crystal; space group; system; functional; result; experiment
lanthanum scandium niobium oxide LaScNb2O8; #82; -; GGA-PBE; "calculated largest energy gap near the Fermi level 3.465 eV; calculated electronic gap between occupied and empty levels 3.465 eV"; -
In3GaSe3S; -; lead-for-indium substitution (next to 1 In and 3 Se) in a sheet, 8.33% Pb; DFT-LDA; "calculated largest energy gap near the Fermi level 0.879 eV; calculated electronic gap between occupied and empty levels 0.000 eV"; -
Al4SiO8; #12; neutral oxygen vacancy (next to 3 Al), 26-atom cell; HSE06@PBE; "calculated largest energy gap near the Fermi level 4.846 eV; calculated electronic gap between occupied and empty levels 4.846 eV"; undoped Al4SiO8 (mullite, Pbam): band gap 7.7 eV (single crystal, 2:1-mullite)
WMoSTe3; #156; -; rSCAN; "calculated largest energy gap near the Fermi level 0.286 eV; calculated electronic gap between occupied and empty levels 0.286 eV"; -
aluminum gallium nitride Al3GaN4; #221; -; HSEsol; "calculated largest energy gap near the Fermi level 3.200 eV; calculated electronic gap between occupied and empty levels 3.200 eV"; Al0.75Ga0.25N (alloy, wurtzite, P63mc): band gap 5.25 eV (film, 300 K, deep-UV photoluminescence)
cubic K2Sn2O3; -; -; HSE06@PBE; "calculated largest energy gap near the Fermi level 1.746 eV; calculated electronic gap between occupied and empty levels 1.746 eV"; -
copper cadmium tin oxide Cu2Cd3Sn3O8; #5; -; HSE06+D3(BJ)-ATM; "calculated largest energy gap near the Fermi level 1.134 eV; calculated electronic gap between occupied and empty levels 1.134 eV"; -
magnesium zinc oxide MgZnO2; #156; -; r²SCAN0; "calculated largest energy gap near the Fermi level 4.423 eV; calculated electronic gap between occupied and empty levels 4.423 eV"; MgZnO2 (alloy, P63mc): band gap 4.5 eV (film)
Bi3SbSe3Te3; -; sheet; HSE; "calculated largest energy gap near the Fermi level 1.231 eV; calculated electronic gap between occupied and empty levels 1.231 eV"; -
GeSiC2; #160; aluminum-for-silicon substitution, 1 in 7; GGA-PBE; "calculated largest energy gap near the Fermi level 0.218 eV; calculated electronic gap between occupied and empty levels 0.000 eV"; -
indium gallium nitride InGa2N3; #146; -; PBE+D3; "calculated largest energy gap near the Fermi level 0.690 eV; calculated electronic gap between occupied and empty levels 0.690 eV"; -
CdZnSSe; P3m1; Br substituting for S, 1 in 9; GGA-PBEsol; "calculated largest energy gap near the Fermi level 1.013 eV; calculated electronic gap between occupied and empty levels 0.000 eV"; Cd0.5Zn0.5S0.5Se0.5 (wurtzite, P63mc): band gap 2.45 eV (film, 300 K, optical transmission)
spinel MgGa2O4; Fd-3m; -; PBE+D3; "calculated largest energy gap near the Fermi level 3.177 eV; calculated electronic gap between occupied and empty levels 3.177 eV"; -
Na6S5O; #157; -; HSE06@PBE; "calculated largest energy gap near the Fermi level 2.134 eV; calculated electronic gap between occupied and empty levels 2.134 eV"; -
indium gallium phosphide InGaP2; #6; -; optB88-vdW; "calculated largest energy gap near the Fermi level 0.828 eV; calculated electronic gap between occupied and empty levels 0.828 eV"; InGaP2 (phase not stated): band gap 1.8 eV
KCaCO3F; P-6m2; Na substituting for K, 1 in 4; GGA-PBE; "calculated largest energy gap near the Fermi level 4.344 eV; calculated electronic gap between occupied and empty levels 4.344 eV"; -
MoSeTe; P63mc; -; r²SCAN+rVV10; "calculated largest energy gap near the Fermi level 0.752 eV; calculated electronic gap between occupied and empty levels 0.752 eV"; -
wurtz-stannite Li2CdSnS4; -; arsenic-for-sulfur substitution (site 2 of 3), 1 in 16; HSE06@PBE; "calculated largest energy gap near the Fermi level 1.596 eV; calculated electronic gap between occupied and empty levels 1.596 eV; total magnetization of the cell 1 Bohr magnetons; maximum atom-resolved spin moment 0.290 Bohr magnetons"; undoped Li2CdSnS4 (Pmn21): optical gap 3.26 eV (diffuse-reflectance spectroscopy)
bismuth oxyselenide; #139; -; GGA-PBE; "calculated largest energy gap near the Fermi level 0.518 eV; calculated electronic gap between occupied and empty levels 0.518 eV"; -
gallium aluminum oxide Ga3AlO6; #146; -; r²SCAN+rVV10; "calculated largest energy gap near the Fermi level 4.235 eV; calculated electronic gap between occupied and empty levels 4.235 eV"; Al0.5Ga1.5O3 (alloy, monoclinic beta, C2/m): band gap 5.15 eV (film, XPS energy loss onset)
Na2Nb4O11; C2/m; Cu substituting for Na, 1 in 4; GGA-PBEsol; "calculated largest energy gap near the Fermi level 1.272 eV; calculated electronic gap between occupied and empty levels 1.272 eV"; undoped Na2Nb4O11 (C2/c): band gap 3.6 eV (powder)
WMoSe2Te2; #187; vanadium-for-tungsten substitution, 1 in 4; rev-vdW-DF2; "calculated largest energy gap near the Fermi level 0.407 eV; calculated electronic gap between occupied and empty levels 0.000 eV"; -
lithium barium hydride; #221; neutral lithium vacancy, 40-atom cell; GGA-PBEsol; "calculated largest energy gap near the Fermi level 1.987 eV; calculated electronic gap between occupied and empty levels 0.000 eV"; -
lithium silver gold iodide LiAgAu2I8; #2; neutral silver antisite on the gold site (site 1 of 2), 24-atom cell; HSE06@PBE; "calculated largest energy gap near the Fermi level 2.226 eV; calculated electronic gap between occupied and empty levels 0.532 eV"; -
ScSb3Te6; #8; neutral tellurium vacancy (site 3 of 6), 30-atom cell; PBE+D3(BJ); "calculated largest energy gap near the Fermi level 0.217 eV; calculated electronic gap between occupied and empty levels 0.000 eV"; -
intermetallic OsRuAl4; #12; -; HSE; "calculated largest energy gap near the Fermi level 0.717 eV; calculated electronic gap between occupied and empty levels 0.717 eV"; -
SnSi3C4; #156; under +1.5% of biaxial strain in the (0001) plane (on the ordered crystal's own axes); PBE0; "calculated largest energy gap near the Fermi level 2.854 eV; calculated electronic gap between occupied and empty levels 2.854 eV"; -
Ga2Al2SbAs3; #38; -; GGA-PBE; "calculated largest energy gap near the Fermi level 0.375 eV; calculated electronic gap between occupied and empty levels 0.375 eV"; -
tetragonal yttrium oxychloride; #129; -; GGA-PBEsol; "calculated largest energy gap near the Fermi level 5.088 eV; calculated electronic gap between occupied and empty levels 5.088 eV"; -
zirconium tin nitride Zr3Sn3N8; #166; -; PBE0; "calculated largest energy gap near the Fermi level 3.569 eV; calculated electronic gap between occupied and empty levels 3.569 eV"; -
potassium tantalum niobium oxide K2TaNbO6; #123; neutral niobium antisite on the tantalum site, 40-atom cell; HSE06@PBE; "calculated largest energy gap near the Fermi level 3.488 eV; calculated electronic gap between occupied and empty levels 3.488 eV"; undoped KTa0.5Nb0.5O3 (alloy): band gap 3.6 eV
copper indium aluminum sulfide CuInAl4S8; #160; -; PBEsol+U; "calculated largest energy gap near the Fermi level 1.232 eV; calculated electronic gap between occupied and empty levels 1.232 eV"; -